Computed values

Q: What does r2SCAN+rVV10 give for yttrium titanium oxide (Y$_3$TiO$_6$) (space group P-62m)?
A: The density of states within about 0.2 eV of the Fermi level is 0.408 states/eV per atom, the spin polarisation near the Fermi level is 80.58 % and the largest spin moment on one atom is 0.676 μB.

Task: estimate the PBEsol result for Si4GeSn3 (space group Cmm2) (-0.8% biaxial strain in the (001) plane).
Answer: density of states within about 0.2 eV of the Fermi level 0.049 states/eV per atom, energy relative to the unstrained cell 1.220 meV/atom and mean in-plane stress, positive in tension -0.889 GPa

Q: What does PBE give for Nb$_3$Co$_3$Ge$_2$Si (space group P-62m) (biaxially strained by -2% in the (10-10) plane)?
A: The density of states within about 0.2 eV of the Fermi level is 0.724 states/eV per atom, the spin polarisation near the Fermi level is 1.22 % and the largest spin moment on one atom is 0.498 μB.

Task: estimate the PBE result for Co3Pd2Ni2 (space group R3m) (-1.6% biaxial strain in the (0001) plane).
Answer: density of states within about 0.2 eV of the Fermi level 1.264 states/eV per atom, spin polarisation near the Fermi level -70.72 %, largest spin moment on one atom 1.853 μB, energy relative to the unstrained cell 8.034 meV/atom and mean in-plane stress, positive in tension -6.838 GPa

Task: estimate the WC result for C11b Cr$_2$Al (space group I4/mmm).
Answer: density of states within about 0.2 eV of the Fermi level 0.852 states/eV per atom and mean Fermi velocity 2.760 10⁵ m/s

Q: What does RPBE give for MoNbS4 (space group P-6m2) (+2.4% biaxial strain in the (0001) plane)?
A: The density of states within about 0.2 eV of the Fermi level is 0.461 states/eV per atom.

Q: What does LAK give for intermetallic NiCu$_2$Al (space group Cmmm) (biaxially strained by +3% in the (010) plane)?
A: The density of states within about 0.2 eV of the Fermi level is 0.524 states/eV per atom and the mean Fermi velocity is 4.830 10⁵ m/s.

Q: What does r²SCAN give for fcc Al?
A: The density of states within about 0.2 eV of the Fermi level is 0.361 states/eV per atom, the mean Fermi velocity is 15.25 10⁵ m/s, the shear modulus (Hill average) is 47.25 GPa, the Young's modulus (Hill average) is 121.6 GPa, the Poisson's ratio (Hill average) is 0.287 and the longitudinal speed of sound in a polycrystal is 7.466 km/s.
When it is measured, the shear modulus is 27 GPa (291 K), the Young's modulus is 70 GPa (fcc), the Poisson's ratio is 0.34 and the longitudinal speed of sound is 6.42 km/s (polycrystal, 295 K).

Task: estimate the vdW-DF-cx result for intermetallic TiTaCoAl$_3$ (space group Amm2).
Answer: density of states within about 0.2 eV of the Fermi level 0.452 states/eV per atom

Q: What does PBEsol give for PtGe3Se3Te (space group P4/mmm) (+2% uniaxial strain along [110]) (remark: doubtful)?
A: The density of states within about 0.2 eV of the Fermi level is 0.251 states/eV per atom.

Task: estimate the PBEsol result for zirconium hafnium niobium nitride (ZrHf$_2$NbN$_4$) (space group Cmmm).
Answer: density of states within about 0.2 eV of the Fermi level 0.361 states/eV per atom

Q: What does LDA (VWN) give for Hg5ZnP2BiAs (space group Amm2) (remark: doubtful)?
A: The density of states within about 0.2 eV of the Fermi level is 0.176 states/eV per atom.

Q: What does AM05 give for Hf$_2$Zr$_2$C$_3$N (space group R3m) (uniaxial strain ε = +1% along [0001])?
A: The density of states within about 0.2 eV of the Fermi level is 0.165 states/eV per atom.

Q: What does PBE give for palladium nickel silicide (PdNi$_3$Si$_4$) (space group Pm) (ε = +2% along [001], all other strain components zero) (remark: doubtful: the k-mesh, or the interpolation on it, may be too coarse)?
A: The density of states within about 0.2 eV of the Fermi level is 0.310 states/eV per atom.

Q: What does PBE give for Al$_3$NSb$_2$ (space group P3m1)?
A: The density of states within about 0.2 eV of the Fermi level is 0.237 states/eV per atom.

Task: estimate the optB86b-vdW result for vanadium niobium oxide (VNbO$_4$) (space group P-4m2).
Answer: density of states within about 0.2 eV of the Fermi level 0.305 states/eV per atom, spin polarisation near the Fermi level 81.22 % and largest spin moment on one atom 1.691 μB